| compound | symmetry | system | theory | result | experiment |
|---|---|---|---|---|---|
| Mn₃Cu₇Sb₃ | P6₃/m | - | DFT (PBE) | net magnetic moment μ 0.00 μB/atom | - |
| cubic perovskite PZO | - | - | PET-OMat-S (machine-learned potential) | cell volume per atom 14.7 Å^3/atom | PbZrO3 (Pbam): volume = 14.27 Å³/atom (100 K, diffraction) |
| NaAgCl2 | P4/mmm | - | DFT (PBEsol) | directional harmonic mean hole mass ⟨1/m_h*⟩⁻¹ 0.649 m_0; G_VRH 12.98 GPa; Hill-averaged Young's modulus 35.20 GPa; elastic stiffness constant C11 56.44 GPa; elastic stiffness constant C12 38.43 GPa | - |
| Zn₃PSb | Pmm2 | -2.4% equibiaxial strain in (001) | DFT-LDA | average in-plane stress (tensile positive) -2.505 GPa | - |